First-principles data

With PBE, we obtain for Cs2TlBiBr6 (Fm-3m) ((001) plane strained biaxially by -1.5%) a mass density of 4.462 g/cm3, a mean NN distance of 3.158 Å, a shortest bond length from Bi to its first coordination sphere of 2.856 Å, a longest center-to-vertex distance in the Bi coordination polyhedron of 2.883 Å and a lattice strain Δd/d_0 of the (001) planes of 0.436 %. With PBE, we obtain for a free-standing 2D crystal of H4MgCdO4 (+1% in-plane biaxial strain) an ionization potential of 4.19 eV. With rev-vdW-DF2, we obtain for Al2B4N5P (Cm) ((001) plane strained biaxially by -0.8%) a ΔE vs. the undeformed cell of 1.283 meV atom⁻¹ and an average in-plane normal stress (+ tensile, − compressive) of -2.168 GPa. With PBEsol, we obtain for Ba2SrPbO (P4/mmm) (+3.6% biaxial strain in the (001) plane) a calculated bandgap energy of 0.00 eV. Calculations on Nb3Mo3C4 (P4mm) (P = 7.5 GPa) with PBEsol yield a volume per atom of 11.7 Å3/atom. Calculations on B2 ScCu (Pm-3m) with PBE yield a volume per atom of 17.3 Å3/atom. In experiments on ScCu (Pm-3m), the volume is 17.26 Å³/atom (diffraction). Calculations on a sheet of Mo2S3Te (-3% biaxial strain in its plane) with PBEsol yield a CBM depth below vacuum of 3.95 eV. With PBE+D3(BJ), we obtain for ZnAl2HfO6 (P-3m1) (remark: without LO-TO splitting) a highest-frequency Γ mode without LO–TO splitting of 931 1/cm. With GLLB-SC, we obtain for yttrium sesquioxide (Y2O3) (R-3c) ((0001) plane strained biaxially by +1.5%) (remark: doubtful) a reciprocal of the direction-averaged inverse hole effective mass of 3.127 m₀. With MACE-MPA-0 (machine-learned potential), we obtain for Sr3Co2O5Cl2 (I4/mmm) ((001) plane strained biaxially by +1%) a volume per atom of 16.4 Å3/atom. Measurements on unstrained Sr3Co2O5Cl2 (I4/mmm) find a volume of 15.33 Å³/atom (diffraction). Calculations on Rh5PtB6 (R32) ((0001) plane strained biaxially by -1%) with r²SCAN (remark: doubtful) yield a density of states within about 0.4 eV of the Fermi energy of 0.221 states/eV per atom. With PBEsol, we obtain for IrNiGe2 (Pmn2_1) a formation energy per atom of -0.39 eV per atom. Calculations on Ta3S2 (Aem2) ((100) plane strained biaxially by -1.5%) with PBE yield a longest center-to-vertex distance in the S coordination polyhedron of 2.553 Å and a lattice strain Δd/d_0 of the (100) planes of 0.797 %. With PET-OMat-S (machine-learned potential), we obtain for bcc Fe (Im-3m) (started as Fmmm) a modulus of rigidity (Hill average) of 81.78 GPa, a Hill-averaged Young's modulus of 200.8 GPa, a structural energy difference ΔE relative to the hcp phase of -59.33 meV atom⁻¹, a Poisson's ratio (Voigt–Reuss–Hill average) of 0.227, a v_L (polycrystal) of 5.335 km/s and a transverse elastic wave velocity in the polycrystal of 3.169 km/s. When it is measured, the shear modulus is 80 GPa (α, 298 K), the Young's modulus is 207 GPa (annealed), the Poisson's ratio is 0.291 (isotropic-solid value), the longitudinal speed of sound is 5950 m/s (293 K) and the transverse speed of sound is 3.24 km/s (polycrystal, 295 K). Calculations on InGaSb2N4 (P3m1) with r2SCAN+rVV10 yield a density of states within about 0.2 eV of the Fermi energy of 0.230 states/eV per atom. With PBE, we obtain for 2H-copper scandium oxide ((0001) plane strained biaxially by -3%) (remark: doubtful) a reciprocal of the direction-averaged inverse hole effective mass of 1.750 m₀.